Simulation summary

ordered Li₂Se₀.₇₅S₀.₂₅ [Pm-3m] by MACE-MPA-0 (machine-learned potential) => G_VRH 27.59 GPa, E_VRH 65.04 GPa, frequency of the highest optical mode at Γ in the computed cell 421.2 cm-1, excess enthalpy over a mechanical mixture of Fm-3m Li₂S and Fm-3m Li₂Se 6.781 meV per atom, Poisson's ratio from the Hill-averaged bulk and shear moduli 0.178, longitudinal wave velocity of the polycrystalline aggregate 5.278 km/s
(100)-oriented ordered MnSi₀.₅Ge₀.₅ surface [P2₁], 9.1 Å film by DFT (PBEsol) => magnetic moment 0.80 μB/atom
TaW3Mo2 [Cm], Zr substituting for Ta, 16.7% Zr by r2SCAN meta-GGA (remark: doubtful: the average over energy may be far from the value at the Fermi level itself, and can even change the other way) => average DOS within approximately ±0.4 eV of the Fermi level 0.436 states/eV per atom
Ag4WO4 [I4/mmm], (110) surface, 9.9 Å film by DFT (PBE) => E_vac − E_VBM 4.78 eV
sylvite (muriate of potash), neutral point defect Va(Cl), 32-atom cell by DFT (PBE) => calculated max. energy gap near E_F 4.106 eV, calculated energy gap between occupied and unoccupied states 0.195 eV; vs experiment: undoped KCl (Fm-3m): band gap = 8.7 eV (single crystal, direct)
stishovite (silicon(IV) oxide) [P4₂/mnm], neutral point defect Va(Si), 48-atom cell, Si-rich by DFT (PBE) => energy of formation 13.68 eV
spinel Si₂GeN₄ by DFT (PBE) => calculated bandgap energy 3.12 eV
GaSe, Si substituting for Ga in a sheet, under +2% of biaxial strain in its plane, 1 in 18 by DFT (PBEsol) (remark: doubtful) => work function Φ 3.86 eV
TaMoCo₄ [F-43m], point defect Au(Co), 1 in 16 by DFT (PBEsol) => substitution energy 1.18 eV
Ti₂FeCo [P4/mmm] by DFT-LDA => average DOS within approximately ±0.4 eV of the Fermi level 0.899 states/eV per atom, maximum local spin moment 0.000 μB
ordered Mg₀.₅Zn₀.₅O [P4/mmm] by revPBE => calculated smallest valence-to-conduction band gap at the same k-point 2.529 eV; vs experiment: Mg0.5Zn0.5O (alloy, P63mc): band gap = 4.5 eV (film)
(111)-oriented lanthanum hexaboride surface [Pm-3m], 4.8 Å film by RPBE+D3 => calculated bandgap energy 0.26 eV
Ga2SbBi [I-42d] by r2SCAN meta-GGA (remark: doubtful: it includes the strain energy of another functional's geometry) => formation energy per atom -0.12 eV atom⁻¹
ordered Sn₀.₂₅Si₀.₂₅Ge₀.₅ [R3m], point defect In(Si) (site 2 of 2), 1 in 8 by PET-MAD-S 1.6 (machine-learned potential) => substitution energy -0.05 eV
TiWAl₆ [P4/mmm], point defect Sc(Ti), 1 in 4 by DFT (PBEsol) (remark: doubtful: it includes the strain energy of another functional's geometry) => substitution energy 0.27 eV
TiVCN [P4/mmm] by PET-MAD-S 1.6 (machine-learned potential) => cell volume per atom 9.3 A^3/atom
MgCdZn₂O₄ [Pm] by r2SCAN meta-GGA => cell parameter a 5.349 Å, unit cell dimension b 3.315 Å, unit-cell parameter c 5.821 Å
CsI [Fm-3m], (001) surface, 11.7 Å film by r²SCAN+D4 => electron affinity 1.13 eV; vs experiment: CsI (Pm-3m): electron affinity = 0.1 eV
NiSi, (001) film, about 9 Å thick by DFT (PBE) => work function Φ 4.71 eV
fct iron platinum by DFT (PBE) => average DOS within approximately ±0.2 eV of the Fermi level 0.622 states/eV per atom, Fermi velocity averaged over the Fermi surface 5.363 10⁵ m/s, spin polarisation near the Fermi level -40.47 %, maximum local spin moment 2.893 μB; vs experiment: ordered moment = 2.8 μB (for Fe, by neutron diffraction, on a bulk sample)
Nb₆InSn [Pm-3], neutral point defect In(Sn), 32-atom cell, from the pure elements by PET-OMAD-S (machine-learned potential) => energy of formation 0.83 eV
Ca₂SiCO₆ [R32] by PBEsol+D3 => G_VRH 30.14 GPa, E_VRH 80.25 GPa, frequency of the highest optical mode at Γ in the computed cell 1394 cm-1, excess enthalpy over a mechanical mixture of R-3c CaCO₃ and R-3c CaSiO₃ 28.72 meV per atom, Poisson's ratio from the Hill-averaged bulk and shear moduli 0.331, longitudinal wave velocity of the polycrystalline aggregate 6.508 km/s
Bi₂InSbTe₆ [Cm], sheet, 1 layer by PBE+D3(BJ) => average distance from each atom to its closest neighbor 3.005 Å, z_max − z_min of the atomic positions 7.476 Å, cell parameter a 4.303 Å, unit cell dimension b 7.432 Å
(110)-oriented zinc-blende gallium monophosphide surface [F-43m], 7.8 Å film by HSE06@PBE => calculated bandgap energy 1.95 eV; vs experiment: bulk GaP (zinc-blende, F-43m): band gap = 2.3 eV (indirect)
ordered Hg₀.₈Zn₀.₂Te [Imm2] by optB88-vdW (remark: doubtful: it includes the strain energy of another functional's geometry) => formation energy per atom -0.13 eV atom⁻¹
Pd2Au3Ag [C2/m] by SevenNet-0 (machine-learned potential) (remark: without LO-TO splitting) => ω_max(Γ) 152 cm-1
ordered PbS₀.₅Se₀.₅ [P4/nmm], neutral point defect Pb(Se), 32-atom cell by DFT (PBE) (remark: doubtful) => total spin moment per cell 0.288 μB, maximum local spin moment 0.137 μB
Co₃NiSi₈ [C2/m], neutral point defect Va(Co) (site 2 of 2), 36-atom cell, from the pure elements by r2SCAN meta-GGA => energy of formation 2.50 eV
cubic scandium(III) nitride, neutral point defect Va(Sc), 54-atom cell by DFT (PBE) (remark: doubtful) => total spin moment per cell 0.184 μB, maximum local spin moment 0.026 μB
(010)-oriented gold trisulfide surface [Fdd2], 3.6 Å film by HSE06@PBE (remark: doubtful: the step to a band edge, which was taken from another method's bands, may not hold here) => E_vac − E_VBM 6.02 eV
Ba₄Zr₂TiNbO₁₂ [I4/mmm] by DFT (PBEsol) => calculated bandgap energy 0.00 eV
(11-20)-oriented CuPt-ordered In₀.₅Al₀.₅P surface, 8.0 Å film by DFT-LDA => E_vac − E_VBM 5.64 eV